LDA run on rhombohedral PoSe₂ (R-3m), +3% uniaxial strain along [1-100] finished: energy difference ΔE with respect to the unstrained lattice = 3.823 meV per atom, uniaxial stress σ (positive in tension) = 1.503 GPa
PBEsol run on rhombohedral MnZnCr₃AlSe₈ (R3m) finished: average volume per atom = 20.6 Å3/atom
r2SCAN+rVV10 run on 1T-VSeS finished: compression modulus = 46 GPa
r2SCAN+D3(BJ) run on cubic SiI₄ (I-43m) (remark: doubtful: two programs disagree under rev-vdW-DF2) finished: average volume per atom = 49.7 Å3/atom; vs experiment: SiI4 (Pa-3): volume = 42.98 Å³/atom (diffraction)
HSE06@PBE run on HfSSe, sheet finished: CBM depth below vacuum = 4.56 eV
r2SCAN run on MgPb2ZnS4 (I-4) (remark: doubtful: the cell's symmetry or starting geometry may have kept it from a lower structure) finished: calculated energy band gap = 1.25 eV
HSE06+D3(BJ) run on triclinic CH₇B₃O (P-1) finished: calculated minimum direct energy gap = 5.765 eV
r2SCAN run on monoclinic WCr₁₀ (C2/m), +0.5% biaxial strain in the (010) plane finished: average volume per atom = 11.9 Å3/atom
optPBE-vdW run on tetragonal Fe₅Co₄Ni (P4/m), +1.5% shear strain between [100] and [001] finished: net magnetization = 2.08 Bohr magnetons per atom; vs experiment: unstrained Fe5Co4Ni (alloy, Im-3m): saturation moment per atom = 2.126 μB (300 K, VSM saturation at room temperature)
HSE06+D3 run on tetragonal CSe₂ (P4₂/mnm), started as P42/mnm finished: average volume per atom = 35.6 Å3/atom
HSE06 run on hexagonal BaAg₂Si (P6₃/mmc) (remark: doubtful: it includes the strain energy of another functional's geometry) finished: ΔE_f = -0.17 eV/atom
HSE06 run on Nb10Ge7 (P-31m) finished: ΔE_f = -0.59 eV/atom
PBEsol run on hexagonal URhAl (P-62m), +2.25% uniaxial strain along [0001], other dimensions held finished: mean nearest-neighbour distance = 2.709 Å, shortest Al–neighbor distance in the first coordination shell = 2.628 Å, largest Al–ligand distance in the first coordination shell = 3.263 Å
PBEsol+DMFT run on Cr8InGa (P4/m), +3% shear strain between [110] and [001] finished: largest long-lived d-shell local moment in the paramagnetic state = 0.231 μ_B, maximum instantaneous local moment of a d shell = 2.017 μ_B, quasi-particle mass in units of the bare band mass = 1.334
PBEsol run on xenotime-type ScPO₄ (remark: doubtful) finished: reciprocal of the direction-averaged inverse hole effective mass = 2.432 m₀
r2SCAN run on orthorhombic CdGa₃ (Cmmm), +2% uniaxial strain along [010] finished: mean density of states in a window of roughly ±0.2 eV centred on E_F = 0.336 states/eV per atom, average Fermi velocity = 12.38 10⁵ m/s, uniaxial stress σ (positive in tension) = 0.328 GPa
PBEsol+SOC run on tetragonal Bi₂FeScO₆ (P4/mmm), on the lattice of Bi2FeAlO6 finished: net magnetization = 0.14 Bohr magnetons per atom
PBEsol run on tetragonal FeRh₂Al (P4/mmm) finished: lowest zone-centre optic mode frequency (negative when imaginary) = 146.9 cm⁻¹
PBEsol run on trigonal MgHg₂Zn₃Te₆ (P3m1), -3.6% biaxial strain in the (10-10) plane finished: average volume per atom = 29.9 Å3/atom
HSEsol run on CuGaCl4 (P-1) finished: calculated energy band gap = 3.50 eV
LDA run on eta-AuSn₄ (Ccce) finished: average volume per atom = 24.6 Å3/atom; vs experiment: AuSn4 (Aea2): volume = 24.84 Å³/atom (diffraction)
HSE06 run on trigonal ordered ZnS₀.₁₂₅Se₀.₈₇₅ (P3m1) finished: electron effective mass m* = 0.14 m₀
PBEsol run on monoclinic Al₂Se₃S₂ (Cm) (remark: without LO-TO splitting) finished: highest Γ-point phonon frequency = 466 cm⁻¹
HSE06 run on FePdSb (P4/nmm), spins 90° spiral finished: calculated energy band gap = 0.00 eV